Simulation summary

With r2SCAN, we obtain for Mg$_3$CuS$_3$Se in Cm, monoclinic a theoretical energy band gap of 0.00 eV.
Calculations on Zr$_3$Te$_3$SSe$_2$ in Cm, monoclinic with r2SCAN+rVV10 yield an E$_{form}$ of -1.35 eV per atom.
With r2SCAN, we obtain for Cs$_2$MgSiS$_4$ in I$\bar{4}$2m, tetragonal a m$_e$* of 0.35 m_0.
Calculations on Zr2InAl in P4/mmm with HISS yield an elastic stiffness coefficient c$_{13}$ of 65.88 GPa, an elastic stiffness coefficient c$_{33}$ of 176.4 GPa, an elastic stiffness coefficient c$_{44}$ of 90.38 GPa, a Poisson's ratio (Voigt–Reuss–Hill average) of 0.251, a longitudinal sound velocity v$_l$ (polycrystalline) of 5.406 km s⁻¹ and a transverse elastic wave velocity in the polycrystal of 3.116 km s⁻¹.
Calculations on Y$_2$CuAgC in P4/mmm, tetragonal with MACE-MPA-0 (machine-learned potential) yield a bulk elastic modulus of 75 GPa.
Calculations on Sc$_2$TeSe in P$\bar{6}$m2, hexagonal (+4.5% uniaxial strain along [0001]) with r2SCAN yield an electrical resistivity at 300 K of 56.0 uOhm cm.
Calculations on Pb$_3$MgSe$_4$ in R$\bar{3}$m, rhombohedral with LDA yield a directional harmonic mean hole mass ⟨1/m$_h$*⟩⁻¹ of 0.132 m_0.
Calculations on HgZnSeS in Cc (+2.4% uniaxial strain along [010], other dimensions held) with DSH yield a theoretical energy band gap of 1.41 eV.
Calculations on Cu$_3$Zn$_2$Al in Cmmm, orthorhombic with SOGGA yield a mean density of states in a window of roughly ±0.2 eV centred on E$_F$ of 0.201 states/eV per atom.
With optB86b-vdW, we obtain for CdTe (cadmium telluride) in R3m, rhombohedral a theoretical energy band gap of 0.57 eV. As measured, CdTe (phase not stated) has a band gap of 1.44 eV (298 K, one of two polymorphs).
Calculations on Li$_2$BaCaSb$_2$ in P$\bar{3}$m1, trigonal with MS0 yield a cell volume per atom of 28.1 Å³ per atom.
With PET-MAD-S 1.6 (machine-learned potential), we obtain for Cd3Te2Se in Cmc21 an E$_{form}$ of -0.63 eV per atom.
With SG4, we obtain for HP3-silicon disulfide (+1.6% biaxial strain in the (100) plane) an E$_{strained}$ − E$_{unstrained}$ of 2.118 meV per atom and an average of the two in-plane principal stresses (tension taken as positive) of 1.040 GPa.
Calculations on RbCdGaBr$_6$ in P312, trigonal (on the lattice of RbCdInBr6) with r2SCAN (remark: without LO-TO splitting) yield a top zone-centre optical mode of 189 cm⁻¹.
Calculations on Ti$_2$InGa in P4/mmm, tetragonal with rVV10 yield a mean density of states in a window of roughly ±0.2 eV centred on E$_F$ of 0.780 states/eV per atom and an average band velocity magnitude at E$_F$ of 3.163 10⁵ m/s.
With MACE-MPA-0 (machine-learned potential), we obtain for HfSn$_2$O$_6$ in Cm, monoclinic a cell volume per atom of 13.5 Å³ per atom.
With PBEsol, we obtain for ScGa$_2$ in P6/mmm, hexagonal a cell volume per atom of 17.1 Å³ per atom. When ScGa2 (Imma) is measured, the volume is 18.06 Å³/atom (diffraction).
Calculations on SrGeF$_6$ (strontium hexafluorogermanate) in Fm$\bar{3}$m, cubic with SevenNet-0 (machine-learned potential) yield an isotropic shear modulus μ (Hill approximation) of 20.03 GPa, a polycrystalline Young's modulus (Hill) of 53.15 GPa, an elastic stiffness coefficient c$_{11}$ of 129.7 GPa, an elastic stiffness coefficient c$_{12}$ of 11.82 GPa, an elastic stiffness coefficient c$_{44}$ of 7.73 GPa and a Poisson's ratio (Voigt–Reuss–Hill average) of 0.327.
With LDA, we obtain for BaAg2Te2 in I4/mmm a cell volume per atom of 26.9 Å³ per atom.
Calculations on W$_2$AuPd$_3$ in Pmm2, orthorhombic (+2.4% uniaxial strain along [001], other dimensions held) with MS-PBEl yield a theoretical energy band gap of 0.00 eV.
With r2SCAN, we obtain for Ga$_2$GeS in R$\bar{3}$m, rhombohedral a frequency of the lowest Γ-point optical mode (negative values denote imaginary frequencies) of 57.59 cm⁻¹.
With GLLB-SC, we obtain for GeSi$_7$ in Cm, monoclinic (-1.6% biaxial strain in the (001) plane) a theoretical energy band gap of 0.72 eV.
With PET-OMAD-S (machine-learned potential), we obtain for In$_2$B$_2$P$_3$Sb in R3m, rhombohedral (remark: without LO-TO splitting) a top zone-centre optical mode of 723 cm⁻¹.
With PET-OMat-S (machine-learned potential), we obtain for Pt$_3$Al in Fm$\bar{3}$m, cubic (on the lattice of Cu3Al) a frequency of the lowest Γ-point optical mode (negative values denote imaginary frequencies) of 167.8 cm⁻¹.
Calculations on Hf$_3$ZrTi$_2$N$_6$ in P$\bar{6}$m2, hexagonal with MACE-MPA-0 (machine-learned potential) yield a bulk elastic modulus of 255 GPa.
With PET-OMat-S (machine-learned potential), we obtain for Ti2VSi3 in Amm2 (-1.6% biaxial strain in the (100) plane) a frequency of the lowest Γ-point optical mode (negative values denote imaginary frequencies) of 163.0 cm⁻¹.
Calculations on Y2Pt3PdSi2 in P3m1 with PET-OMAD-S (machine-learned potential) yield an elastic stiffness coefficient c$_{44}$ of 58.44 GPa, a Poisson's ratio (Voigt–Reuss–Hill average) of 0.330, a longitudinal sound velocity v$_l$ (polycrystalline) of 4.381 km s⁻¹, a transverse elastic wave velocity in the polycrystal of 2.205 km s⁻¹ and a θ$_D$ from elastic constants of 282.2 K.
Calculations on HfNbPtS6 in P3m1 with r2SCAN+rVV10 (remark: without LO-TO splitting) yield a top zone-centre optical mode of 377 cm⁻¹.
Calculations on Ga$_2$AlPAs$_2$ in I$\bar{4}$m2, tetragonal with PBEsol yield a m$_e$* of 0.08 m_0.
Calculations on Sb3AlN3P in P3m1 (on the lattice of In3AlN3P) with PBEsol (remark: without LO-TO splitting) yield a top zone-centre optical mode of 567 cm⁻¹.
With PBEsol, we obtain for VIrRhZn in Imm2, orthorhombic a cell volume per atom of 13.3 Å³ per atom.
With PET-OMAD-S (machine-learned potential), we obtain for Sc3ZnIn3Si2 in P-62m a frequency of the lowest Γ-point optical mode (negative values denote imaginary frequencies) of 69.37 cm⁻¹.